Simulation summary

formula, space group, case, method, remark, result, observed
In3Ga2Sb5, I-4m2, -, MACE-MPA-0 (machine-learned potential), -, compression modulus 44 GPa, -
GaI2 (digallium tetraiodide), C2, "(100) slab, film 8.2 angstroms in thickness", r2SCAN+rVV10, -, E_surf 0.13 J/m2, -
V3N2, R-3c, "(0001) surface, 7.1 Å film", PBEsol+DMFT, -, maximum PM-phase persistent d-shell moment 0.363 μB; largest equal-time local magnetic moment of any d shell 1.806 μB; quasiparticle mass enhancement 1.397, -
Ag1 O4 Sr1 V1, P2_1/m, "Zn-on-Ag substitution, site fraction 1/4", DFT (PBEsol), -, calculated maximum gap around the Fermi energy 2.227 eV; calculated E_LUMO − E_HOMO 0.000 eV, -
Mg2 Pb3 S3 Se2, R-3m, -, AM05, -, calculated band gap 0.62 eV, -
As3 Cd2 K1 Zn2, R-3m, "(11-20) slab, film 4.2 angstroms in thickness", HSE06 hybrid DFT, -, nearest-neighbor distance averaged over all atoms 2.580 Å; film thickness measured between the outermost atomic centers 3.035 Å; minimum nearest-neighbour distance 2.354 Å, -
chalcopyrite copper indium ditelluride, -, "Hf-on-In substitution, site fraction 1/8", DD-PBE0, "doubtful: the moment doesn't fit the electron count, so bands are partly filled on this k-mesh", calculated maximum gap around the Fermi energy 0.571 eV; calculated E_LUMO − E_HOMO 0.000 eV; net spin magnetization integrated over the cell 0.750 μB; maximum site-projected spin moment 0.291 μB, undoped CuInTe2 (I-42d): band gap = 1.06 eV
In3Al3N2As4, P3m1, -, DFT (PBEsol), -, "near-Fermi-level density of states (DOS, window half-width ≈ 0.4 eV) 0.070 states/eV per atom", -
S1 Sb2 W1, C2/m, "(110) slab, film 6.3 angstroms in thickness", N12, -, workfunction 4.16 eV, -
Cr1 V1, Imma, "(110) slab, film 5.8 angstroms in thickness", DFT-LDA, -, workfunction 3.78 eV, -
Cl6 Cs2 K1 V1, Fm-3m, "Mn-on-vanadium substitution, site fraction 1/4", OFR2, -, spin polarisation near the Fermi level 100 %; net spin magnetization integrated over the cell 9.998 μB; maximum site-projected spin moment 4.024 μB, -
Ag1 Hg1 I1 S1, P2_12_12_1, "(010) slab, film 7.6 angstroms in thickness", DFT-LDA, doubtful: it includes the strain energy of another functional's geometry, E_surf 0.18 J/m2, -
Fe3Al2, Fdd2, "(010) surface, 6.1 Å film", DFT (PBEsol), "doubtful: the cells may differ in a second way, such as a distortion that only some of them made, so their differences needn't come from the stated change", "near-Fermi-level density of states (DOS, window half-width ≈ 0.2 eV) 0.923 states/eV per atom; spin polarisation near the Fermi level -23.70 %; maximum site-projected spin moment 2.143 μB", -
As5 Ga6 Sb1, Pmm2, "Sn-on-As substitution (site 2 of 3), site fraction 1/20", r2SCAN meta-GGA, doubtful, ΔE_sub 1.64 eV, -
Cs1 H4 Pd2 Rb3, Amm2, -, SCAN, doubtful: it includes the strain energy of another functional's geometry, Cs2PdH2–Rb2PdH2 mixing energy (I4/mmm endmembers as reference) 5.511 meV/atom, -
Ag5 Cu3, R3m, "(11-20) slab, film 4.2 angstroms in thickness", DFT (PBEsol), -, E_surf 1.31 J/m2, -
Al2 Co7 Ni1 Sc2, P2_1, intermediate defect pair, optPBE-vdW, -, "near-Fermi-level density of states (DOS, window half-width ≈ 0.4 eV) 1.194 states/eV per atom; spin polarisation near the Fermi level -41.20 %; net spin magnetization integrated over the cell 12.12 μB; maximum site-projected spin moment 1.046 μB", -
Ge1 Ni1 Pt5 Si2, C2, "neutral Pt-on-Ge antisite, 36-atom cell, chemical potentials of the pure elements", r2SCAN meta-GGA, doubtful, ΔEf 1.83 eV, -
Ge1 Pt1 Rh1, F-43m, -, HSE06 hybrid DFT, -, "near-Fermi-level density of states (DOS, window half-width ≈ 0.4 eV) 0.310 states/eV per atom", -
NbB2 (niobium diboride), P6_3/mmc, -, r2SCAN meta-GGA, -, "near-Fermi-level density of states (DOS, window half-width ≈ 0.4 eV) 0.114 states/eV per atom", -
Mo3 N4 V1, P-6m2, "neutral N vacancy (next to 3 Mo and 3 V), 32-atom cell, chemical potentials of the pure elements", DFT-LDA, doubtful: it includes the strain energy of another functional's geometry, ΔEf 3.42 eV, -
Cd1 Na2 S1 Te1, P3m1, "(11-20) slab, film 9.1 angstroms in thickness", MS-PBEl, -, electron affinity χ 2.50 eV, -
Ni3 S3 Zr1, R-3, "Pd-on-Ni substitution, site fraction 1/12", vdW-DF, -, "near-Fermi-level density of states (DOS, window half-width ≈ 0.4 eV) 0.742 states/eV per atom; spin polarisation near the Fermi level -10.12 %; net spin magnetization integrated over the cell 3.423 μB; maximum site-projected spin moment 0.278 μB", -
In1 Pd3 Sn4 Sr2, P-4m2, "neutral Sn vacancy (site 3 of 3), 30-atom cell, chemical potentials of the pure elements", PET-OMAD-S (machine-learned potential), -, ΔEf 1.10 eV, -
Ga2TeSe, Pnma, "sheet, 2 layers", LDA (VWN), -, calculated smallest direct gap 1.137 eV, "GaTe0.5Se0.5 (alloy, monoclinic, C2/m): band gap = 1.8 eV (nanostructure, photoluminescence)"
TiVC, I-4m2, "(100) surface, 8.2 Å film", MACE-MPA-0 (machine-learned potential), -, E_surf 2.19 J/m2, -
BaPd8P2, C2/m, -, DFT (PBEsol), -, cell volume per atom 16.2 Å^3/atom, -
As1 P2 S6, P-31m, -, vdW-DF3-opt1, -, "near-Fermi-level density of states (DOS, window half-width ≈ 0.4 eV) 0.345 states/eV per atom; AsS2–PS2 mixing energy (P-3m1 endmembers as reference) -14.74 meV/atom", -
Cr1 Pd5 Te1, P4/mmm, "I-on-Te substitution, site fraction 1/4", MACE-MPA-0 (machine-learned potential), not the ground state, ΔE_sub 1.01 eV, -
Mo1 S4 Ta1, R3m, "Bi-on-Ta substitution, site fraction 1/4", r2SCAN meta-GGA, -, "near-Fermi-level density of states (DOS, window half-width ≈ 0.4 eV) 0.187 states/eV per atom", -
Nb2 S7 Se1 Sn2, P3m1, "Bi-on-Nb substitution (next to 3 S and 3 Se), site fraction 1/6", PET-MAD-S 1.6 (machine-learned potential), doubtful: it includes the strain energy of another functional's geometry, ΔE_sub 2.78 eV, -
TaSn2SSe5, P3m1, "Pb substituting for Sn (next to 6 Se), 1 in 8", r2SCAN+rVV10, -, "near-Fermi-level density of states (DOS, window half-width ≈ 0.4 eV) 0.246 states/eV per atom", -